First-principles data

chalcopyrite AgGaSe2 (space group I-42d) by optB88-vdW => formation energy per atom -0.42 eV atom⁻¹ [experiment: formation enthalpy = -239.4 kJ/mol, or -0.6203 eV/atom (298 K, EMF)]
lime (CaO), r2SCAN-optimized structure by RPA => binding energy per atom relative to free atoms 5.24 eV atom⁻¹ [experiment: cohesive energy = 254 kcal/mol]
sylvanite (AgAuTe4) by DFT-PBE => G (polycrystalline average) 17.1 GPa, tensile modulus (isotropic) 42.5 GPa, Poisson's ratio (polycrystalline average) 0.242, C11 53.4 GPa, C12 19.6 GPa, C13 18.7 GPa
TmPO4 (space group I41/amd) by AM05 => volume 11.5 Å³/atom [experiment: volume = 11.62 Å³/atom (diffraction)]
kagome Fe3Sn2 by rev-vdW-DF2 => longitudinal elastic wave velocity 4.75 km/s, transverse sound velocity vt 2.66 km/s, Debye temperature θD 350 K
BaFe12O19 (barium iron oxide) (space group P63/mmc) by DFT (r2SCAN) => formation energy per atom -1.80 eV atom⁻¹
zinc-blende InAs (space group F-43m) by DFT (r2SCAN) => formation energy per atom -0.39 eV atom⁻¹ [experiment: formation enthalpy = -58.6 kJ/mol (298 K)]
FeSi-type OsSi (space group P213), r2SCAN-optimized structure by QSGW with the vertex => theoretical minimum direct band gap 0.76 eV [experiment: band gap = 0.34 eV (direct)]
EuB6 (space group Pm-3m), on the r2SCAN structure by TASK => theoretical band gap 0.00 eV
LuNi2B2C (space group I4/mmm) by RPBE => unit cell dimension a 3.498 angstrom, lattice constant c 10.639 angstrom [experiment: a = 3.464, c = 10.631 Å (diffraction)]
h-YMnO3 (space group P63cm) by RPBE => volume 12.9 Å³/atom [experiment: volume = 12.41 Å³/atom (293 K, diffraction)]
monoclinic TlGaSe2 (space group C2/c) by DFT (r2SCAN) => volume 28.6 Å³/atom [experiment: volume = 28.00 Å³/atom (diffraction)]
Heusler Co2MnSi (space group Fm-3m) by r²SCAN0 => unit cell dimension a 5.757 angstrom [experiment: a = 5.654 Å (bulk)]
L21 Pd2HfAl by r²SCANh => unit cell dimension a 6.378 angstrom [experiment: a = 6.373 Å (polycrystal, powder X-ray diffraction)]
B2 ScRu by DFT (r2SCAN) => formation energy per atom -0.57 eV atom⁻¹ [experiment: formation enthalpy = -89 kJ/mol (powder, direct synthesis calorimetry)]
columbite NiNb2O6 by DFT-PBEsol (remark: in its own antiferromagnetic order) => magnetic moment 0.00 μB/atom